Calculations on SrSn3Ti4O12 [Amm2] (at 8 GPa) with PBEsol yield a volume of 11.6 Å³/atom. With SevenNet-0 (machine-learned potential), we obtain for Ni9TiZrY [R3m, rhombohedral] ((0001) in-plane biaxial strain of +2%) a volume of 13.7 Å³/atom. With r2SCAN-L, we obtain for ZrTiPd2Cu2Al2 [P-4m2] (+1.5% uniaxial strain along [001]) a volume of 15.2 Å³/atom. With LDA, we obtain for In2MnS2Se2 [C2, monoclinic] (parallel spins) a volume of 24.2 Å³/atom. Calculations on TaZrSe2Te2 [P-3m1, trigonal] with r2SCAN+rVV10+SOC yield a volume of 26.3 Å³/atom. With N12, we obtain for Al2In3Sb2As3 [Imm2, orthorhombic] a volume of 28.1 Å³/atom. Measurements on C5H5NO3 (Pnma) at ambient pressure find a volume of 10.29 Å³/atom (293 K, diffraction). Calculations on C5H5NO3 [Pnma, orthorhombic] (at 2 gigapascals) with rVV10 yield a volume of 8.8 Å³/atom. With MACE-MPA-0 (machine-learned potential), we obtain for ZnSiP2 [Pna21, orthorhombic] (+1.5% [100] uniaxial strain) a volume of 19.8 Å³/atom. With r2SCAN, we obtain for Sc2CoPb [P4/mmm] (remark: doubtful: it relaxed to a cell whose proportions differ from the given one's by over 8%) a volume of 20.0 Å³/atom. Calculations on In3Rh [P42/mnm, tetragonal] (at 2 gigapascals) with PBEsol yield a volume of 21.2 Å³/atom. Calculations on NiCrF6 [R-3, rhombohedral] ((0001) in-plane biaxial strain of -2%) with PET-OMat-S (machine-learned potential) yield a volume of 12.3 Å³/atom. With Stillinger-Weber (force field), we obtain for Hg3S2Te [Cc] (Cc order) a volume of 27.7 Å³/atom. With CHGNet 0.3.0 (machine-learned potential), we obtain for CuB2SiO6 [R-3] a volume of 8.5 Å³/atom. In experiments on Mn3IrN (Pm-3m), the volume is 11.98 Å³/atom (diffraction). Calculations on Mn3IrN [Pm-3m] with r2SCAN (remark: not the ground state; doubtful) yield a volume of 10.4 Å³/atom. Calculations on LiHTe [Pmc21, orthorhombic] with MACE-MPA-0 (machine-learned potential) yield a volume of 23.1 Å³/atom. With PET-OMat-S (machine-learned potential), we obtain for InAlGaPdIr2Ta3 [Pm, monoclinic] (+0.75% [001] uniaxial strain) a volume of 16.5 Å³/atom. Calculations on B2AsN [R3m, rhombohedral] with BEEF-vdW yield a volume of 10.0 Å³/atom. With HSE06+D3, we obtain for C3H9ClSi [P21/m, monoclinic] (at 4 gigapascals) a volume of 8.7 Å³/atom. Experiment gives Sr3B2O6 (R-3c) a volume of 13.48 Å³/atom (diffraction). Calculations on Sr3B2O6 [R-3c, rhombohedral] with PBEsol yield a volume of 13.3 Å³/atom. Calculations on GaAlSe3 [Pmm2, orthorhombic] with PBEsol yield a volume of 24.6 Å³/atom. Calculations on MnV4 [I4/m, tetragonal] with r2SCAN+rVV10 yield a volume of 12.5 Å³/atom. With vdW-DF-cx, we obtain for ordered Sr0.25Ca0.75Mg [P4/mmm, tetragonal] a volume of 31.8 Å³/atom. Calculations on Ga2Zn3Se6 [R3, rhombohedral] ((10-10) in-plane biaxial strain of +2%) with PET-MAD-S 1.6 (machine-learned potential) yield a volume of 24.6 Å³/atom. Calculations on Fe2ReSi3 [Cmmm, orthorhombic] with PBEsol yield a volume of 14.0 Å³/atom.